Computed values

Within r2SCAN+rVV10, MnRh₄Zr₅ (#123) is found to have a heat of formation of -0.66 eV/atom.

CrN₄NbZr₂ (#12) was studied in PBEsol+DMFT, where its computed band gap equals 0.00 eV.

SrPbZnSb2 (Cmc21) was studied in HSE06 (remark: doubtful: it includes the strain energy of another functional's geometry), where its heat of formation equals -0.49 eV/atom.

Within r2SCAN, NiZn (#221) (in the NiNb lattice) is found to have a net magnetic moment μ of 0.12 Bohr magnetons per atom.

ordered Sn₀.₄₃₇₅Ge₀.₄₃₇₅Si₀.₁₂₅ (#156) was studied in r2SCAN, where its atomic volume equals 27.6 Å^3/atom.

BaCuLaS₂Se (#63) ((100) plane strained biaxially by +1.5%) was studied in r2SCAN, where its atomic volume equals 27.3 Å^3/atom.

Within AM05+SOC, Al₂Fe₃Ge (#166) (remark: not the ground state) is found to have a net magnetic moment μ of 0.74 Bohr magnetons per atom.

HfPd9Ga2 (P4/mmm) was studied in HSE06, where its density of electronic states g(E) within roughly 0.4 eV on either side of the Fermi level equals 0.435 states/eV per atom.

Within PBEsol, GeIr₃SiTi (#187) is found to have a density of electronic states g(E) within roughly 0.2 eV on either side of the Fermi level of 0.863 states/eV per atom.

Within LDA (VWN), CoIrTi₆ (#139) is found to have a density of electronic states g(E) within roughly 0.2 eV on either side of the Fermi level of 1.288 states/eV per atom, a spin polarization near EF of -0.94 % and a highest spin moment of any atom of 0.565 μ_B.

Within r2SCAN+D3(BJ), Cl₂FLa (#194) ((0001) plane strained biaxially by -0.8%) is found to have a strain energy per atom of 1.748 meV/atom and a ⟨σ∥⟩ (tension positive) of -1.333 GPa.

AgAuCl₆ (#149) (at 1.5 GPa) was studied in r2SCAN, where its atomic volume equals 22.6 Å^3/atom.

Ag₄Hg (#71) was studied in r2SCAN, where its density equals 11.56 g/cm³ and its mean distance between the mercury site and the 12 closest atoms equals 2.979 angstrom.

Within PBEsol, VFeNi2 (P4/mmm) (+1% biaxial strain in the (001) plane) (remark: doubtful) is found to have a density of electronic states g(E) within roughly 0.2 eV on either side of the Fermi level of 0.822 states/eV per atom, a ⟨vF⟩ of 1.870 10⁵ m/s, a spin polarization near EF of -88.94 %, a highest spin moment of any atom of 1.565 μ_B, a strain energy per atom of 1.926 meV/atom and a ⟨σ∥⟩ (tension positive) of 2.972 GPa.

Within SCAN, Ag₂AuIn₆Pd (#3) is found to have a computed band gap of 0.00 eV.

La₂Pt₃RhSi₄ (#115) was studied in PET-OMAD-S (machine-learned potential), where its bulk elastic modulus equals 145 GPa.

AsGeMgSb (#40) (C2 configuration, 58% heteroatomic pairs) was studied in PBEsol, where its density of electronic states g(E) within roughly 0.4 eV on either side of the Fermi level equals 0.284 states/eV per atom and its total-energy difference E − E(ordered I212121) equals 53.24 meV/atom.

Within r2SCAN, Bi₂ClInS₄ (#12) is found to have a unit-cell parameter a of 12.53 angstrom, a b of 3.917 angstrom, a cell parameter along the c axis of 8.825 angstrom, a density of 5.982 g/cm³, a mean nearest-neighbour distance of 2.700 angstrom and a ∠(a, c) of the conventional cell of 116.8 °.

Within PBEsol, Ba2ZnF6 (I4/mmm) (-3% biaxial strain in the (110) plane) is found to have an atomic volume of 14.4 Å^3/atom.

Within PBEsol, AlBi₃Ni₁₂ (#123) is found to have a heat of formation of -0.01 eV/atom.

AgClH₂O (#51) ((001)-plane biaxial strain: +2%, cell clamped out of plane) was studied in LDA, where its computed band gap equals 1.36 eV.

Within HSE06, Nb₂O₆Sr (#162) ((0001) plane strained biaxially by -0.8%) is found to have a unit-cell parameter a of 5.249 angstrom, a cell parameter along the c axis of 5.380 angstrom, a density of 4.778 g/cm³, a mean nearest-neighbour distance of 2.036 angstrom, a minimum first-shell distance around Nb of 1.971 angstrom and a maximum first-shell Nb–neighbour separation r_max of 1.971 angstrom. In the lab, unstrained Nb2O6Sr (monoclinic, P21/c) shows a density of 5.11 g/cm³ (298 K).

Within MACE-MPA-0 (machine-learned potential), V2FePd5 (P-4m2) is found to have a GH of 70.58 GPa, a Hill Young's modulus EH of 184.6 GPa, a second-order elastic constant C11 of 214.0 GPa, a second-order elastic constant C12 of 152.1 GPa, a second-order elastic constant C13 of 124.2 GPa and a second-order elastic constant C33 of 215.0 GPa.

Within EAM (force field), Ni₃Pd₈Pt (#1) (uniaxial strain ε = -1.6% along [100]) is found to have an atomic volume of 13.9 Å^3/atom.

Within PBEsol, Cu₃Ir₂Pt₂ (#12) is found to have an atomic volume of 13.4 Å^3/atom.

Within RPA@r2SCAN, B2 HfNi (remark: doubtful: it includes the strain energy of another functional's geometry) is found to have a heat of formation of -0.38 eV/atom. Measurements on HfNi (Cmcm) find a formation enthalpy of -96.6 kJ/mol (298 K, direct synthesis calorimetry).

FeGeRh₂ (#225) was studied in RPA@PBEsol (remark: doubtful: it includes the strain energy of another functional's geometry), where its heat of formation equals -0.37 eV/atom.

Ru₆Ti₅ (#71) ((100) plane strained biaxially by +2%) was studied in r2SCAN, where its density of electronic states g(E) within roughly 0.4 eV on either side of the Fermi level equals 0.670 states/eV per atom, its strain energy per atom equals 10.39 meV/atom and its ⟨σ∥⟩ (tension positive) equals 5.757 GPa.

Cd₂Ge₂PSb₃ (#5) was studied in TM (remark: doubtful: the gap is so narrow that the bands may be crossed or inverted), where its computed band gap equals 0.06 eV.

CuMnPt₁₂Ta₂ (#139) ((001) plane strained biaxially by +1%) was studied in SCAN+rVV10, where its net magnetic moment μ equals 0.32 Bohr magnetons per atom.

Within r2SCAN, TaCr2CN2 (P3m1) is found to have a density of 9.820 g/cm³, a mean nearest-neighbour distance of 2.071 angstrom, a unit-cell parameter a of 2.805 angstrom, a cell parameter along the c axis of 8.064 angstrom and a mean distance between the chromium site and the 6 closest atoms of 2.049 angstrom.

Within PBEsol, Ba₃SSe₂ (#71) (strained +4.5% in shear between [001] and [100]) is found to have a direction-averaged hole mass mh (harmonic mean) of 0.483 m0, a strain energy per atom of 8.906 meV/atom and a shear component of the stress tensor of 1.866 GPa.